First-principles data

MoW2NbSe8 (Pmm2) by rev-vdW-DF2 → atomic volume 20.9 A^3/atom
2H-GaAs by r2SCAN → atomic volume 22.9 A^3/atom; vs experiment: GaAs (F-43m): volume = 22.59 Å³/atom (diffraction)
CdZnSSe (Pmm2), +2% biaxial strain in the (010) plane by PBE → atomic volume 25.3 A^3/atom
BiK4AsO5 (Amm2) by PBEsol+D3 → atomic volume 20.9 A^3/atom
TaRuCo2 (P4/mmm) by LDA → atomic volume 12.2 A^3/atom
MoNbN2 (P-3m1), 25% unlike-species pairs, P-3m1 ordering by PBEsol → atomic volume 10.3 A^3/atom
CoFeB2 (P2_1/m), +1.5% uniaxial deformation along [001] by PBEsol → atomic volume 7.7 A^3/atom
TiTaC2 (P4/mmm) by revPBE → atomic volume 10.9 A^3/atom